Simulation summary

In the lab, undoped SnS2 (P-3m1) shows a band gap of 2.28 eV (single crystal, 300 K, indirect, XPS and IPES). According to PBEsol, neutral interstitial H ($\mathrm{H_{i}}$) in tin(IV) sulfide [Fd$\bar{3}$m] (24 atoms/cell) has a calculated widest gap near the Fermi level of 0.893 eV and a calculated gap between filled and empty levels of 0.000 eV.

At the HSE06@PBE level, a substitutional Te impurity at the I site (TeI) in matlockite-type BaFI [P4/nmm] (1-in-8 replacement) shows a calculated widest gap near the Fermi level of 3.063 eV, a calculated gap between filled and empty levels of 1.121 eV, a net spin moment of the cell of 1 μB and a largest spin moment on one atom of 0.331 μB.

Experimentally, undoped ZnO (zinc blende, F-43m) has a band gap of 3.27 eV. At the PBE level, a neutral Zn vacancy (VZn) in zinc(II) oxide [F$\bar{4}$3m] (32 atoms/cell) (remark: doubtful: the moment doesn't fit the electron count, so bands are partly filled on this k-mesh) shows a calculated widest gap near the Fermi level of 0.901 eV and a calculated gap between filled and empty levels of 0.000 eV.

At the PBEsol level, a substitutional Re impurity at the Mo site (ReMo) in 2H-molybdenum(IV) sulfide (1-in-8 replacement) shows a calculated widest gap near the Fermi level of 0.605 eV and a calculated gap between filled and empty levels of 0.000 eV.

At the RPBE level, Si5C2Ge3 [C2] shows a calculated widest gap near the Fermi level of 0.654 eV and a calculated gap between filled and empty levels of 0.654 eV.

According to PBEsol, wulfenite (lead(II) molybdate) has a calculated widest gap near the Fermi level of 2.575 eV and a calculated gap between filled and empty levels of 2.575 eV.

At the PBEsol0 level, a neutral Sb vacancy (VSb) in In$_{2}$AlAs$_{2}$Sb [Imm2] (30 atoms/cell) shows a calculated widest gap near the Fermi level of 0.811 eV, a calculated gap between filled and empty levels of 0.538 eV, a net spin moment of the cell of 1 μB and a largest spin moment on one atom of 0.042 μB.

At the WC level, Ge7Si5 [P3m1] shows a calculated widest gap near the Fermi level of 0.315 eV and a calculated gap between filled and empty levels of 0.315 eV.

In the lab, MoSSe (P3m1) shows an optical gap of 1.78 eV (film, 1 layer, 0 K, photoluminescence of the neutral exciton). According to optB88-vdW, MoSSe [P6$_{3}$mc] has a calculated widest gap near the Fermi level of 0.707 eV and a calculated gap between filled and empty levels of 0.707 eV.

Experimentally, undoped Sn3N4 (Fd-3m) has a band gap of 1.6 eV (powder, soft X-ray absorption and emission spectroscopy). At the LAK level, a neutral N vacancy (site 2 of 2) in beta-Sn3N4 [P63/m] (28-atom cell) shows a calculated widest gap near the Fermi level of 0.270 eV and a calculated gap between filled and empty levels of 0.000 eV.

At the HSE06@PBE level, As substituting for S in NbSeSBr2 [C2/m] (1 in 6) (remark: doubtful) shows a calculated widest gap near the Fermi level of 0.980 eV.

At the PBE0 level, Al$_{7}$PAs$_{6}$ [R3m] shows a calculated widest gap near the Fermi level of 2.642 eV and a calculated gap between filled and empty levels of 2.642 eV.